cubic SrNbF6 (Fm-3m, #225) by SOGGA => formation energy -3.28 eV per atom
orthorhombic ordered Ge0.375Si0.625 (Pmm2, #25) by r2SCAN+rVV10 (remark: doubtful: it includes the strain energy of another functional's geometry) => formation energy 0.01 eV per atom
trigonal HfSn2SSe5 (P3m1, #156) by vdW-DF (remark: doubtful: it includes the strain energy of another functional's geometry) => formation energy -0.70 eV per atom
orthorhombic Ta2Ir5Fe (Amm2, #38) by MS1 (remark: doubtful: it includes the strain energy of another functional's geometry) => formation energy -0.59 eV per atom
tetragonal KNa2VO4 (I-42m, #121) by RPA@r2SCAN => formation energy -2.30 eV per atom
monoclinic LuIn2BiTe4 (P2/m, #10) by r2SCAN => formation energy -0.67 eV per atom
VMnIrAu (Pmmm) by r2SCAN+rVV10 (remark: doubtful) => formation energy -0.35 eV per atom
hexagonal CaRh3Ga2 (P6/mmm, #191) by r2SCAN+SOC => formation energy -0.70 eV per atom
MgZnSeTe (R3m) by AM05 => formation energy -0.63 eV per atom
TiSi2 (P6422) by HSE06 (remark: doubtful: it includes the strain energy of another functional's geometry) => formation energy -0.56 eV per atom [measured: TiSi2 (Fddd): formation enthalpy -0.59 eV per atom (give or take 0.029, by high-temperature calorimetry)]
MgYPd (P-62m) by SCAN (remark: doubtful: it includes the strain energy of another functional's geometry) => formation energy -0.81 eV per atom
PtSc2SnO6 (R3) by HSE06 => formation energy -2.09 eV per atom